La3GaO6 (space group Cmc21) by Slack's formula on r2SCAN's elastic constants → κL (Slack, 300 K) 2.5 W/mK
farringtonite-type Co3(PO4)2 (space group P21/c), transition: Néel by HSE06 fit to orders → Néel temperature in the mean-field approximation from a fit to HSE06 energies of magnetic configurations 32 K, HSE06 Weiss constant from a fit to ordered spin states -9 K, magnon bandwidth W from a fit to HSE06 energies of magnetic configurations 8 meV, magnon speed from a fit to HSE06 energies of magnetic configurations 1.8 km s⁻¹ [experiment: Curie-Weiss temperature = -20 K (magnetic susceptibility)]
cubic spinel ZnAl2S4 by AFQMC on cohesion (against r2SCAN) → ΔE_coh (AFQMC − DFT) 0.09 eV atom⁻¹
Fe3NiSi (space group R3m) by r2SCAN → B0 207 GPa
SrIr2GaSi (space group P4/nmm) by r2SCAN → cell volume per atom 18.1 Å^3/atom
LuTaC2 (space group R-3m) by r2SCAN → B0 231 GPa
NaV3O7 (space group Pnma) by r2SCAN → density 3.47 g cm⁻³, E_hull (compound itself excluded from the hull) 36 meV per atom, crystal binding energy relative to isolated atoms 5.72 eV atom⁻¹
Zr2Ge (space group Pnma) by r2SCAN → shear modulus 58 GPa, Young's modulus 150 GPa
NaCuS2 (space group P21/c) by r2SCAN+rVV10 → total magnetic moment per atom 0.00 μ_B/atom
tetragonal WSi2 (space group I4/mmm), (103) surface by r2SCAN → surface energy 2.57 J m⁻²
ordered MgTe0.8Se0.2 (space group P3m1) by diffusion Monte Carlo on cohesion (with LDA's fixed nodes) → DMC atomization energy per atom 3.18 eV atom⁻¹
Mn2VSbO6 (space group Pnma) by r2SCAN+U → density 4.44 g cm⁻³, E_hull (compound itself excluded from the hull) 17 meV per atom
Li2BiSe3 (space group P-1), (111) face by r2SCAN (remark: perhaps lowered by a distortion) → surface energy 0.28 J m⁻²
YNiP2 (space group Pnma), non-spin-polarized by r2SCAN → cell volume per atom 16.5 Å^3/atom
V5Pt (space group C2/m) by r2SCAN → cell volume per atom 13.5 Å^3/atom
ScCo3Al2 (space group P-3m1) by r2SCAN → elongation at peak tensile stress 20 %, c-axis ideal tensile strength σ_ideal 19.3 GPa
ABW-type RbAlSiO4 by r2SCAN → B0 49 GPa
MgVO3 (space group Pnma) by r2SCAN+U → maximum on-site magnetic moment 0.78 μB, net magnetization 0.00 T, lowest energy among non-FM spin configurations, referenced to FM -13 meV per magnetic atom
ScHf5N5 (space group C2/m) by r2SCAN → shear modulus 142.6 GPa, Young's modulus 357 GPa
AgCrSe2 (space group R3m) by HSE06 → theoretical electronic band gap 1.25 eV [experiment: band gap = 0.5 eV (ordered layered phase, single crystal, optical conductivity from reflectivity)]
wurtzite CdO (space group P63mc) by HSE06 → total magnetic moment per atom 0.00 μ_B/atom
NaAlSe2 (space group I4/mcm) by HSE06 → theoretical direct band gap 3.50 eV
Sr3GeBr2 (space group C2/m) by HSE06 → theoretical electronic band gap 0.63 eV
HgMoO4 (space group I41/a) by r2SCAN → density 7.68 g cm⁻³, E_hull (compound itself excluded from the hull) 33 meV per atom, crystal binding energy relative to isolated atoms 4.45 eV atom⁻¹
Fe2Co13 (space group P-1) by r2SCAN → B0 205 GPa
Sr2TeF2 (space group I4/mmm) by the RPA on formation and cohesion (on r2SCAN's orbitals) → atomisation energy per atom within the random phase approximation (RPA) 4.66 eV atom⁻¹, RPA-calculated E_form -3.31 eV atom⁻¹
Mn7PdN2 (space group P4/mmm) by r2SCAN (remark: the magnetic order is undecided) → total magnetic moment per atom 1.01 μ_B/atom
Cu3Ni4ScO12 (space group Im-3), (310) face by r2SCAN → surface energy 1.26 J m⁻²
V5C2 (space group C2/c) by r2SCAN → theoretical electronic band gap 0.00 eV
TbRh2Ge2 (space group I4/mmm) by r2SCAN → cell volume per atom 17.4 Å^3/atom [experiment: volume = 17.43 Å³/atom (diffraction)]
CuScSe2 (space group I-42d), (101) surface by r2SCAN+rVV10 → surface energy 0.51 J m⁻²
ordered CuTe0.5S0.5 (space group Pca21) by r2SCAN → shear modulus 28 GPa, Young's modulus 74 GPa